Computed values

[DFT (r2SCAN)] δ′-NbN (P63/mmc), starting model isostructural with NiAs: compression modulus = 322 GPa; vs experiment: NbN (hexagonal epsilon-NbN, P63/mmc): bulk modulus = 360 GPa (powder, synchrotron XRD in diamond-anvil cell)
[DFT (PBEsol)] Cd1 O6 Rb2 S1 Se1 (R-3m), ordered R-3m structure with 100% unlike-atom pairs: energy difference ΔE with respect to the R3m ordered configuration = 1.946 meV per atom
[PET-OMat-S (machine-learned potential)] Al1 B1 N2 (P3m1), biaxially strained by -3% in the (0001) plane: volume per atom = 7.9 Å³/atom
[vdW-DF-cx] Ni3 Sn2 Zn3 (Pmm2): volume per atom = 14.6 Å³/atom
[DFT (PBEsol)] ordered BaZr0.5Ti0.5O3 (Fm-3m), -2.4% uniaxial deformation along [001]: mass density = 6.320 g cm⁻³, average nearest-neighbor distance = 2.153 Å, minimum first-shell distance around Ti = 1.925 Å, maximum first-shell Ti–neighbour separation r_max = 1.996 Å, strain averaged over the two transverse directions = 0.599 %
[PET-OMAD-S (machine-learned potential)] Ge4 Si3 Zr1 (P3m1): volume per atom = 22.9 Å³/atom
[PET-OMat-S (machine-learned potential)] Mn1 Pt3 (P4/mmm) (remark: not the ground state): volume per atom = 15.1 Å³/atom; vs experiment: Mn1 Pt3 (Pm-3m): volume = 14.80 Å³/atom (diffraction)
[DFT (PBEsol)] CuCr2O3 (C2/m): mean Cr-site bond distance (CN = 6) = 2.114 Å
[DFT (PBEsol)] Al2 La1 O6 Y1 (R32): calculated E_g = 4.49 eV
[GFN1-xTB (tight binding)] InGaP2 (P3m1), -1% uniaxial strain along [1-100]: energy relative to the unstrained structure = 0.588 meV per atom, uniaxial tensile stress (negative in compression) = -0.813 GPa
[DFT (PBEsol)] Co1 Fe1 Ru1 Si1 (F-43m): mean magnitude of the group velocity on the Fermi surface = 3.097 10⁵ m/s, isotropic shear modulus μ (Hill approximation) = 101.0 GPa, Young's modulus E in the Hill approximation = 266.7 GPa, C11 = 344.6 GPa, C12 = 198.0 GPa, C44 = 125.3 GPa
[DFT (PBEsol)] Co3 Mn1 Pd2 Pt2 (Pmmm): volume per atom = 12.9 Å³/atom
[PET-OMat-S (machine-learned potential)] C3 Ge4 Si7 (R3m), biaxially strained by -1% in the (0001) plane: energy relative to the unstrained structure = 1.387 meV per atom, direction-averaged in-plane stress σ_ip (positive for tension) = -1.399 GPa
[DFT (PBE)] Cd1 Se1 Sn1 Te1 (Ima2): formation energy from the elements = -0.29 eV/atom
[PET-OMat-S (machine-learned potential)] ordered Zr0.5Ti0.5Ge0.5Si1.5 (C2), biaxially strained by -2% in the (001) plane: energy relative to the unstrained structure = 10.94 meV per atom, direction-averaged in-plane stress σ_ip (positive for tension) = -5.696 GPa
[DFT (r2SCAN)] ordered Hf0.5Zr0.5VSi2 (Pm): N(E) within ~0.2 eV of E_F = 0.570 states/eV per atom
[LAK] WMoN (I41md), -2% uniaxial strain along [110]: N(E) within ~0.2 eV of E_F = 0.579 states/eV per atom
[revPBE] Bi1 Se4 V1 (Cmmm): net magnetization = 0.11 Bohr magnetons per atom
[DFT (PBEsol)] AlSn (P3m1): volume per atom = 21.9 Å³/atom
[DFT (r2SCAN)] C2 Nb1 Si1 (P3m1): formation energy from the elements = -0.08 eV/atom
[DFT (LDA)] Se2 Sn1 Zn1 (P4/mmm): lowest q = 0 optical phonon frequency ν_opt (minus sign if imaginary) = -126.5 cm^-1
[PET-OMat-S (machine-learned potential)] trigonal Cs3Sb2Br9: volume per atom = 41.1 Å³/atom; vs experiment: volume = 37.80 Å³/atom (diffraction)
[DFT (r2SCAN)] ordered In0.8Al0.2As (R3m), shear strain of +1.5% between the [0001] and [1-100] directions: average nearest-neighbor distance = 2.581 Å, minimum first-shell distance around As = 2.451 Å, maximum first-shell As–neighbour separation r_max = 2.657 Å
[DFT (PBEsol)] Nb1 S2, atomically thin sheet, in-plane ε_xx = ε_yy = +3%: lowest q = 0 optical phonon frequency ν_opt (minus sign if imaginary) = 200.0 cm^-1
[DFT (LDA)] Br1 Cu1, atomically thin sheet: IP = 5.41 eV
[SevenNet-l3i5 (machine-learned potential)] Ga2 Ir1 (P4/mmm): formation energy from the elements = -0.38 eV/atom
[DFT (PBEsol)] In6P5As (C222), +1% biaxial strain in the (001) plane: volume per atom = 26.0 Å³/atom
[mBJ] Bi2AlFeO6 (R3) (remark: not the ground state; doubtful): harmonic mean of the directional hole effective masses = 2.283 m_0
[DFT (PBE)] ordered Na0.25Li0.75H (Pmmm): calculated E_g = 3.33 eV
[DFT (r2SCAN)] TiSiO4 (F-43m), at 1.5 GPa: calculated lowest direct bandgap = 4.911 eV
[GFN1-xTB (tight binding)] 1T-NbSe2: N(E) within ~0.2 eV of E_F = 1.206 states/eV per atom, mean magnitude of the group velocity on the Fermi surface = 2.068 10⁵ m/s
[DFT (LDA)] S2 Zr1, atomically thin sheet, uniaxial strain of +1% parallel to the shortest primitive vector: energy relative to the unstrained structure = 0.706 meV per atom, uniaxial stress as force per unit width (positive for tension) = 0.767 N/m